DFT results

Task: estimate the LDA result for SiO2(110) (space group I-4) (d_slab = 6.2 Å).
Answer: ionization energy 8.17 eV
In experiments on SiO2 (amorphous), the ionisation energy is 9.4 eV.

Q: What does SevenNet-l3i5 (machine-learned potential) give for a Ta-on-Nb substitution in HfNbCN (space group R3m) (1 in every 7 substituted)?
A: The energy of substitution is -0.17 eV.

Task: estimate the HSE06 result for a Se-on-S substitution in rock-salt PbS (1 in every 16 substituted).
Answer: computed widest DOS gap near the Fermi level E_F 0.928 eV and computed occupied-unoccupied gap 0.928 eV
When undoped PbS (NaCl type, Fm-3m) is measured, the band gap is 0.42 eV.

Task: estimate the r²SCAN result for a neutral Hf vacancy (next to 2 C and 4 N) in Hf3ZrC2N2 (space group I4/mmm) (32 atoms/cell).
Answer: mean radial displacement of the defect's first coordination shell (positive outward) 0.114 angstrom and largest displacement magnitude among host-lattice atoms 0.119 angstrom

Task: estimate the PET-OMAD-S+D3(BJ) (machine-learned potential) result for a 2D sheet of 4H-SnS2 (space group P63mc) (4 layers thick).
Answer: cleaving energy 0.53 J/m2

Task: estimate the LDA result for a 2D sheet of SnPtS4 (space group P2/m) (2 layers thick).
Answer: cleaving energy 0.31 J/m2

Q: What does PET-MAD-S 1.6 (machine-learned potential) give for a 2D sheet of WMoTe4 (space group Pm) (1L nanosheet) (remark: doubtful: it includes the strain energy of another functional's geometry)?
A: The formation energy from the elements is -0.19 eV/atom.

Task: estimate the PET-OMAD-S (machine-learned potential) result for the (11-20) surface of AlBN2 (space group R3m) (8.5 Å film).
Answer: surface energy σ 1.26 J/m2

Task: estimate the LDA result for LaLuAl2O6 (space group I-42m) (remark: doubtful: it includes the strain energy of another functional's geometry).
Answer: energy of mixing ΔE_mix (reference states: LaAlO3 and LuAlO3, both in space group I4/mcm) 11.80 meV per atom

Task: estimate the HSE06 result for InBNP (space group R3m).
Answer: computed band gap 0.83 eV

Q: What does r²SCAN give for high-pressure cubic PdF2(001) (d_slab = 5.3 Å) (remark: doubtful: it includes the strain energy of another functional's geometry)?
A: The surface energy σ is -0.15 J/m2.

Q: What does LDA give for rutile MgF2?
A: The atomic volume is 10.4 Å³/atom.
In the lab, it shows a volume of 10.73 Å³/atom (diffraction).

Task: estimate the r²SCAN result for Si substituting for Ga in GaAl3P2As2 (space group Pm) (1 in 4).
Answer: computed widest DOS gap near the Fermi level E_F 1.397 eV and computed occupied-unoccupied gap 0.000 eV

Task: estimate the PBEsol result for a Mo-on-Bi substitution in Li2NbBiO6 (space group R3) (1 in every 4 substituted) (remark: doubtful).
Answer: energy of substitution -5.16 eV

Q: What does PBE+D3 give for BaSr3Hg2Bi4 (space group Cm)?
A: The formation energy from the elements is -0.67 eV/atom.

Q: What does PBE give for wurtzite ZnS(11-20) (d_slab = 9.5 Å)?
A: The E_vac − E_CBM is 3.46 eV.
Experimentally, ZnS (phase not stated) has an electron affinity of 3.9 eV (300 K).

Q: What does LDA+U give for a neutral W vacancy (site 2 of 2) in MgZnW2O8 (space group P2) (24 atoms/cell)?
A: The total spin magnetic moment of the cell is 5.998 μ_B and the maximum local spin moment is 1.016 μ_B.

Task: estimate the AM05 result for Cl substituting for O in LaOH (space group P4/nmm) (1 in 8).
Answer: computed occupied-unoccupied gap 0.000 eV

Q: What does r²SCAN give for Sr2SnS4 (space group Ama2)?
A: The cell parameter a is 10.05 angstrom, the b-axis length is 10.44 angstrom and the length of lattice vector c is 7.304 angstrom.
As measured, it has a = 9.977, b = 10.311, c = 7.243 Å (diffraction, on the paper's own axes).

Q: What does revPBE give for the (110) surface of TaIrSi2 (space group Pmn21) (10.0 Å film) (remark: doubtful: it includes the strain energy of another functional's geometry)?
A: The surface energy σ is 1.00 J/m2.

Task: estimate the PBEsol result for a neutral Bi vacancy (site 2 of 2) in a sheet of GeBi2Te4 (+1% equibiaxial in-plane strain on a 28-atom cell, with the pure elements as reservoirs).
Answer: E_f 2.15 eV

Task: estimate the PBEsol result for a neutral F vacancy in cubic BaF2 (space group Fm-3m) (24-atom cell).
Answer: computed widest DOS gap near the Fermi level E_F 5.171 eV and computed occupied-unoccupied gap 0.397 eV
When undoped BaF2 (Fm-3m) is measured, the band gap is 10.6 eV (probably a direct gap, at 298 K, by two-photon absorption).

Task: estimate the PBEsol result for neutral interstitial B in B2 RuAl (32 atoms/cell).
Answer: electronic density of states near the Fermi level (within about 0.4 eV) 0.599 states/eV per atom

Task: estimate the r²SCAN result for orthorhombic KCNS(010) (d_slab = 16.4 Å).
Answer: ionization energy 6.18 eV

Q: What does PBEsol+D3 give for O substituting for N (next to 3 Al and 1 In) in InAlN2 (space group Cm) (under +1% of biaxial strain in the (10-10) plane (on the ordered crystal's own axes), 1 in 16) (remark: doubtful: it includes the strain energy of another functional's geometry)?
A: The energy of substitution is -1.08 eV.

Task: estimate the r²SCAN result for a Lu-on-Y substitution in cubic Laves phase YAl2 (1 in every 8 substituted).
Answer: energy of substitution 0.17 eV

Task: estimate the PBE result for neutral interstitial H in GeSi3 (space group P21/m) (32-atom supercell, Ge-rich conditions).
Answer: E_f 1.47 eV

Q: What does PBEsol give for AlInCO (space group P3m1)?
A: The atomic volume is 14.1 Å³/atom.

Task: estimate the PBE result for CuAu-type NiPt(110) (d_slab = 7.7 Å).
Answer: electronic density of states near the Fermi level (within about 0.2 eV) 1.619 states/eV per atom, spin polarisation near the Fermi level -54.77 % and maximum local spin moment 0.835 μ_B

Task: estimate the PBEsol result for CuBi (space group P63/mmc).
Answer: electronic density of states near the Fermi level (within about 0.2 eV) 0.398 states/eV per atom and average band velocity magnitude at E_F 8.931 10⁵ m/s

Q: What does r²SCAN+D3(BJ) give for rock-salt RbCl (space group Fm-3m)?
A: The computed minimum direct band gap is 5.656 eV.
Experimentally, it has a band gap of 8.2 eV (rocksalt, 80 K, direct, Γ15(3/2)-Γ1 interband threshold, optical absorption).

Task: estimate the HSE06 result for CrSi2(0001) (space group P6422) (d_slab = 12.6 Å) (remark: doubtful).
Answer: E_vac − E_CBM 3.68 eV